Compound & Space group & Case & Method & Mean atomic volume [Å3/atom] & observed \\
\hline
thortveitite-type Co2As2O7 & - & - & r²SCAN & 11.8 & Co2As2O7 (P-1): volume 11.81 Å³/atom (295 K, diffraction) \\
hexagonal Ag2SbTe & No. 187 & - & PBEsol & 23.5 & - \\
BaLaTi2O6 & P4/mmm & - & r²SCAN & 12.5 & - \\
tetragonal Ag8Al & No. 139 & -1.5% (110) biaxial strain & PBEsol & 16.3 & - \\